Calculated properties

CoB (P63/mmc, no. 194) by r²SCAN => frequency of the lowest Γ-point optical mode (negative values denote imaginary frequencies) 278.3 cm-1
Hf3Mn2Ag (P4/mmm, no. 123) by r²SCAN => reflectivity at 589 nm 49.98 %, refractive index n (λ = 589 nm) 3.983, extinction coefficient κ (λ = 589 nm) 2.650, refractive index n (λ = 193 nm) 1.508
Zr8In4Cd3Ga (I4/mmm), -0.5% uniaxial strain along [001] by r²SCAN => volume 21.3 Å3/atom
Ti4PtGa (I422, no. 97), at the lattice parameters of Zr4PtGa by PBEsol+DMFT => theoretical band gap 0.00 eV
Zr2NiPd (Pmc21, no. 26) by r²SCAN => DOS near EF (about ±0.2 eV) 0.816 states/eV per atom
LaMn2Sn2N (Cmmm, no. 65) by PET-OMat-S (machine-learned potential) => Hill-averaged shear modulus GH 37.01 GPa, E_Hill 95.82 GPa, largest normal-mode wavenumber at the simulation cell's Brillouin-zone center 383.9 cm-1, VRH Poisson's ratio 0.294, isotropic aggregate VP 4.158 km/s, vt (polycrystal) 2.244 km/s
BaSrCo2O6 (P4/mmm), started as P4/m by GGA-PBEsol => volume 11.3 Å3/atom
BaCr2O4 (Imma) by r²SCAN (remark: not the ground state; doubtful) => me* 2.98 mₑ
AuAgCu2In (R3m, no. 160) by MACE-MPA-0 (machine-learned potential) => frequency of the lowest Γ-point optical mode (negative values denote imaginary frequencies) 42.68 cm-1
elpasolite Cs2LiLaI6 by PET-OMAD-S (machine-learned potential) => ΔHf -1.52 eV atom⁻¹
V4Pd3Pt (Fmm2, no. 42) by r²SCAN => volume 14.0 Å3/atom
TiSe2 (Pa-3, no. 205) by GFN1-xTB (tight binding) => volume 19.1 Å3/atom [expt.: TiSe2 (P-3m1): volume 21.80 Å³/atom (diffraction)]